Q: What does HLE17 give for Sc4FeGa3 in No. 123?
A: The calculated E_gap is 0.00 eV.

Task: estimate the BEEF-vdW result for the (001) facet of NaScGe2O6 in No. 15 (thickness t = 10.7 Å).
Answer: calculated E_gap 1.84 eV

Q: What does HISS give for the (11-20) facet of Sr2CN2F2 in No. 164 (thickness t = 8.0 Å)?
A: The calculated E_gap is 4.27 eV.

As measured, bulk VO2 (P-1) has a band gap of 0.6 eV (infrared micro-reflectance and micro-ellipsometry).
Q: What does r2SCAN give for the (010) facet of VO2 in No. 2 (thickness t = 15.0 Å)?
A: The calculated E_gap is 0.00 eV.

Experimentally, bulk V (Im-3m) has a band gap of 0 eV (a metal, no gap).
Q: What does PBEsol give for the (001) facet of V in No. 227 (thickness t = 6.3 Å)?
A: The calculated E_gap is 0.00 eV.

Q: What does HSE12s give for the (11-20) facet of SrPt2Si in No. 180 (thickness t = 10.3 Å)?
A: The calculated E_gap is 0.00 eV.

Task: estimate the HISS result for Cu4AuSn in C2.
Answer: calculated E_gap 0.00 eV

Task: estimate the HSE06 result for the (010) surface of Ca4AgCuN2 in Amm2 (3.5 Å film).
Answer: calculated E_gap 0.61 eV

Task: estimate the HSE06+D3 result for an ultrathin sheet of MgAl2Se4 in No. 166 (2 layers thick).
Answer: calculated E_gap 2.23 eV

Task: estimate the HISS result for the (110) facet of Rb2NaRhF6 in No. 225 (thickness t = 6.0 Å).
Answer: calculated E_gap 5.59 eV

Task: estimate the HLE17 result for the (11-20) facet of Ag2PdSn in No. 187 (thickness t = 6.0 Å).
Answer: calculated E_gap 0.00 eV

Task: estimate the rVV10 result for a sheet of TiMoSeTe3 in C2/m (2 layers).
Answer: calculated E_gap 0.00 eV